| crystal | space group | functional | average volume per atom [Å3/atom] | observed |
|---|---|---|---|---|
| orthorhombic VNO2F6 | #65 | rev-vdW-DF2 | 12.5 | - |
| L12 PdCu3 | #221 | PET-OMAD-S (machine-learned potential) | 12.2 | volume = 12.56 Å³/atom (diffraction) |